Simulation summary

SrHOCl (space group #186) was studied in SevenNet-0 (machine-learned potential), where its mean atomic volume equals 19 Å3/atom.
Within GGA-PBEsol, ordered Sn$_{0.5}$Ge$_{0.5}$C (space group #115) is found to have a mean atomic volume of 14 Å3/atom.
NbMoC2 (space group P-62m) was studied in SevenNet-l3i5 (machine-learned potential), where its mean atomic volume equals 11 Å3/atom.
Cu$_3$O$_2$F$_2$ (space group #14) was studied in HSE, where its mean atomic volume equals 12 Å3/atom.
Within GGA-PBEsol, Pt2Fe2NiSi2 (space group Cm) is found to have a mean atomic volume of 12 Å3/atom.
Within SCAN, NbTe$_4$ (space group #124) is found to have a mean atomic volume of 30 Å3/atom. Experiment gives NbTe4 (P4/mcc) a volume of 28.88 Å³/atom (diffraction).
ordered MgSe$_{0.75}$S$_{0.25}$ (space group #160) was studied in PET-MAD-S 1.6 (machine-learned potential), where its mean atomic volume equals 32 Å3/atom.
Within MACE-MPA-0 (machine-learned potential), CrRh$_2$ (space group #189) is found to have a mean atomic volume of 13 Å3/atom.
Sc$_2$BiS (space group #12) was studied in GGA-PBEsol, where its mean atomic volume equals 21 Å3/atom.
Pt$_2$CoNiGa$_2$ (space group #2) was studied in PET-OMat-S (machine-learned potential), where its mean atomic volume equals 14 Å3/atom.
Within r²SCAN, Nb2SC MAX phase (space group P63/mmc) is found to have a mean atomic volume of 14 Å3/atom.
ZrAuNi$_4$ (space group #216) was studied in EAM (force field), where its mean atomic volume equals 13 Å3/atom.